Computed values

[HISS] PtPdZn4(100) slab in C2/m, monoclinic, 8.1 Å thick film: calculated E_g = 0.00 eV
[PBEsol] Pb2Sn2S2TeSe in C2/m: calculated E_g = 0.00 eV
[r2SCAN+D3(BJ)] Hf2ZrS3Se3 in Cm, monoclinic: calculated E_g = 0.89 eV
[PBEsol] IrSb2 in P21/c, (001) surface, 12.2 Å film: calculated E_g = 0.00 eV [measured: bulk IrSb2 (P21/c): band gap 0.98 eV (polycrystal, from high-temperature transport measurements)]
[HSE06] HfTiZr8In2 in C2/m: calculated E_g = 0.00 eV
[r²SCAN] Nb5SiAs2 in I4/mcm: calculated E_g = 0.00 eV
[HSE06] CaPdNiP2, (100) surface slab, thickness ≈ 8 Å, La substituted for the outermost Ca: calculated E_g = 0.00 eV
[MS1] Mg4GaSn, (101) film, about 11 Å thick ({111} on the underlying cubic axes): calculated E_g = 0.00 eV
[HSE03] NbP2(110) slab in C2/m, monoclinic, 6.0 Å thick film: calculated E_g = 0.00 eV
[BEEF-vdW] V2MoAu(001) slab in P4/nmm, tetragonal, 12.3 Å thick film: calculated E_g = 0.00 eV
[r²SCAN] CrPt in P4/mmm, tetragonal (remark: not the ground state): calculated E_g = 0.00 eV
[HSE06+D3] AuBO2 in C2/c, monoclinic: calculated E_g = 3.10 eV
[PBEsol] Zr4Ta4Rh in I4/mmm, tetragonal: calculated E_g = 0.00 eV
[PBEsol+DMFT] BaRuIrGe2 in I-4m2, tetragonal: calculated E_g = 0.00 eV
[DD-r2SCANH] Ca4BiAsO in Cmcm, orthorhombic: calculated E_g = 1.89 eV
[r2SCAN+rVV10] CaPb2Te3(010) slab in Immm, orthorhombic, 9.6 Å thick film: calculated E_g = 1.28 eV